Simulation summary

## CrNbO4 (Cmmm, no. 65)
hybrid DFT (HSE06) results
largest atomic spin magnetic moment: 2.467 Bohr magnetons

## Mo7CrN8 (Cm, no. 8), (001)-plane biaxial strain: -0.5%
DFT (PBE) results
cell volume per atom: 10 Å³ per atom

## In2GaAlO6 (Cm, no. 8)
HSE06@PBE results
theoretical band-gap energy: 3.0 eV

## RuCu2 (Fm-3m, no. 225)
DFT (PBEsol) results
largest atomic spin magnetic moment: 1.343 Bohr magnetons

## Ta3N5 (Imm2, no. 44), (001)-plane biaxial strain: -3%
DFT (r2SCAN) results
orientationally averaged effective hole mass (harmonic average): 0.496 m0
direction-averaged in-plane stress σip (positive for tension): -19.15 GPa

## Cs2CaH2Cl2 (P4/mmm), on the lattice of Rb2CaH2Cl2
r2SCAN+D3(BJ) results
electron effective mass: 1.15 m0

## Co3NiSi8 (C2/m, no. 12), (100)-plane biaxial strain: +3%, cell clamped out of plane
DFT (PBEsol) results
density of states N(E) averaged over approximately EF ± 0.4 eV: 0.300 states/eV per atom
strain energy: 29.64 meV/atom
direction-averaged in-plane stress σip (positive for tension): 11.68 GPa

## AlCu (P-6m2)
DFT (PBE) results
cell volume per atom: 14 Å³ per atom
measured: AlCu (C2/m): volume 14.03 Å³/atom (diffraction)